Simulation summary

## TiTaAl2 intermetallic (P3m1), +2.4% biaxial strain in the (0001) plane, other dimensions held
EAM (force field) results
remark: doubtful: it relaxed to a cell whose proportions differ from the given one's by over 8%
energy difference ΔE with respect to the unstrained lattice: 10.77 meV per atom
average of the two in-plane principal stresses (tension taken as positive): 3.738 GPa

## Lu2Ge2O5 (P-3m1), at 6 GPa
HSE06@PBE results
calculated smallest direct gap: 1.744 eV

## Mo2Ti2CN (I-4m2), at 6 GPa
PBEsol results
volume per atom: 12.0 Å3/atom

## vanadium niobium molybdenum oxide V2NbMoO8 (Pm)
PET-OMat-S (machine-learned potential) results
remark: doubtful: it relaxed to a cell whose proportions differ from the given one's by over 8%
wavenumber of the lowest-lying optical phonon at the Brillouin zone centre (negative if imaginary): -253.7 cm-1

## Al3P2As (Cm)
GFN1-xTB (tight binding) results
bulk modulus K: 69 GPa

## PdCrO2 (C2/m), -2.25% biaxial strain in the (010) plane
MACE-MPA-0 (machine-learned potential) results
volume per atom: 11.7 Å3/atom

## MoW2S3Se3, 2D slab, -1.2% uniaxial strain in its plane, at right angles to a shortest lattice vector
GFN1-xTB (tight binding) results
energy difference ΔE with respect to the unstrained lattice: 1.406 meV per atom
uniaxial membrane stress (negative in compression): -1.240 N/m

## barium scandium silver antimonide BaScAg2Sb4 (P4mm)
LDA results
volume per atom: 24.9 Å3/atom

## magnesium metagermanate (MgGeO3) (R-3), on the lattice of MgSiO3
LDA results
hole conductivity effective mass (directional harmonic mean): 1.450 m0

## GeSiN2O (P21), +1% biaxial strain in the (100) plane
PBE0@PBE results
calculated energy gap: 5.78 eV

## CdZnSnO4 (Pmma), +3% uniaxial strain along [001]
SevenNet-l3i5 (machine-learned potential) results
volume per atom: 13.6 Å3/atom

## Al2PAs (R3m)
HSE06@PBE results
calculated smallest direct gap: 2.878 eV

## indium gallium aluminum nitride InGa3Al2N6 (Cm), +2% uniaxial strain along [010], other dimensions held
RPBE results
hole conductivity effective mass (directional harmonic mean): 0.520 m0

## silver copper oxide AgCuO (Cmme), -1% uniaxial strain along [001]
PBE results
volume per atom: 16.0 Å3/atom

## Sc2TiNbAg4 intermetallic (Pmm2)
r²SCAN results
magnetic moment: 0.21 μB/atom

## Mn3Co3Pt2 intermetallic (P4mm)
LDA results
remark: not the ground state
magnetic moment: 2.00 μB/atom

## zinc metasilicate (ZnSiO3) (Ibam), +1% uniaxial strain along [010]
PBEsol results
volume per atom: 14.1 Å3/atom
experiment: unstrained ZnSiO3 (C2/c): volume 11.05 Å³/atom (diffraction)

## Ga3AlO6 (R3), +3% biaxial strain in the (0001) plane, other dimensions held
PET-OMAD-S (machine-learned potential) results
energy difference ΔE with respect to the unstrained lattice: 27.13 meV per atom
average of the two in-plane principal stresses (tension taken as positive): 14.43 GPa

## tin lead oxide SnPb3O4 (I4mm), +1.2% biaxial strain in the (001) plane
SCAN results
electron effective mass m*: 0.31 m0

## GeSi3 (Pmn21), +1.5% biaxial strain in the (010) plane
GFN1-xTB (tight binding) results
remark: without LO-TO splitting
ω_max(Γ): 423 cm-1
experiment: Si0.75Ge0.25 (diamond-type random alloy, Fd-3m): highest zone-centre phonon 502 cm⁻¹ (film, 300 K, Raman scattering)

## barium bismuth tantalum sulfide Ba2BiTaS6 (Fm-3m)
PBE results
ΔHf: -1.20 eV atom⁻¹

## Zn4SiGe3N8 (P1), +1.2% uniaxial strain along [010]
r2SCAN+D3(BJ) results
volume per atom: 11.6 Å3/atom

## lead titanium tin oxide Pb2TiSnO6 (Pmm2), +3.6% shear strain between [010] and [001]
LDA+U results
electron effective mass m*: 0.53 m0

## NaYBi6 intermetallic (P4/mmm), -2% biaxial strain in the (001) plane
PBEsol results
volume per atom: 28.7 Å3/atom

## lanthanum antimonide La5Sb3 (P63/mcm)
PBE+D3(BJ) results
calculated energy gap: 0.00 eV

## GdNiPb intermetallic (Pnma)
PBE+U results
volume per atom: 21.9 Å3/atom

## Re3N2S3 (P-62m)
PBEsol results
N(E) within ~0.2 eV of EF: 0.638 states/eV per atom

## Hf2SnSiO8 (I-4m2), -3% biaxial strain in the (001) plane
PET-OMAD-S (machine-learned potential) results
energy difference ΔE with respect to the unstrained lattice: 25.13 meV per atom
average of the two in-plane principal stresses (tension taken as positive): -11.88 GPa

## RbKZn2F6 (P4/mmm)
PBEsol results
volume per atom: 13.6 Å3/atom

## NaZn2 (P6/mmm), at 16 GPa
PBEsol results
volume per atom: 14.1 Å3/atom

## strontium niobium zirconium oxide Sr2NbZrO6 (P4/mmm)
PBE+U results
C33: 320.1 GPa
C44: 63.57 GPa

## potassium yttrium cobalt oxide KYCoO3 (Imm2)
PBEsol results
magnetic moment: 0.17 μB/atom